According to DFT-r2SCAN, HfTi$_5$N$_6$ in #187 has a phonon-limited basal-plane resistivity at 300 K of 37.57 uOhm cm, a c-axis ρ$_e$-ph at 300 K of 12.82 uOhm cm, a λ$_e$-ph of 0.497 and an electron mean free path at 300 K of 5.784 nm.

According to optB86b-vdW, VWCo$_2$Sb$_2$ in #115 has a cell volume per atom of 16.8 Å³/atom.

At the DFT-PBEsol level, TiSe in #221 shows a cell volume per atom of 15.7 Å³/atom. As measured, TiSe (P63/mmc) has a volume of 17.06 Å³/atom (diffraction).

According to LAK, MnGa2Sn6 in P-62m (remark: not the ground state) has a net spin moment of 0.37 μB per atom.

According to HISS, Sr$_4$As$_2$N in #139 (lattice fixed to that of Sr$_4$Au$_2$N) has a calculated energy gap of 0.00 eV.

At the DFT-PBEsol level, TaNbNi in Ima2 (remark: without LO-TO splitting) shows an ω$_{max}$(Γ) of 333 cm-1.

According to mTASK, Ba$_4$SbI$_2$Cl$_3$ in #8 has a calculated energy gap of 2.90 eV.

At the EAM (force field) level, ordered W$_{0.5}$Mo$_{0.5}$Pt$_2$ in #123 (+0.8% [001] uniaxial strain) shows a cell volume per atom of 15.6 Å³/atom.

At the DFT-PBEsol level, ordered Sr$_{0.5}$Ca$_{0.5}$Hg$_2$ in #8 shows a mean density of states in a window of roughly ±0.4 eV centred on E$_F$ of 0.553 states/eV per atom and a highest zone-center phonon frequency of the computed cell of 166.7 cm-1.

At the DFT-r2SCAN level, B19 TiAu in #51 (+0.5% biaxial strain parallel to (001)) (remark: without LO-TO splitting) shows an ω$_{max}$(Γ) of 209 cm-1.

According to r2SCAN+D4, NaCuC$_2$ in #123 (-2% biaxial strain parallel to (110)) has a calculated energy gap of 0.93 eV.

According to DFT-PBEsol, ZrTiMn4 in F-43m has a formation energy of -0.26 eV/atom.

At the PBEsol+DMFT level, NbW2C2N in Amm2 shows a largest paramagnetic-state d-shell local moment at long times of 0.000 Bohr magnetons, a largest equal-time local magnetic moment of any d shell of 1.631 Bohr magnetons and a quasiparticle mass renormalisation of 1.026.

According to MACE-MPA-0 (machine-learned potential), BaSrZn2O2S2 in P3m1 has a cell volume per atom of 20.9 Å³/atom.

According to DFT-HSE06, RuSn2 in I4/mcm (-2% biaxial strain in the (110) plane) has a mean density of states in a window of roughly ±0.2 eV centred on E$_F$ of 0.464 states/eV per atom, an E$_{strain}$ of 14.04 meV atom⁻¹ and a half-trace of the in-plane stress tensor (compression negative) of -5.976 GPa.

According to DFT-HSE06, In$_4$Ga$_2$P$_5$As in #156 has a calculated energy gap of 0.87 eV.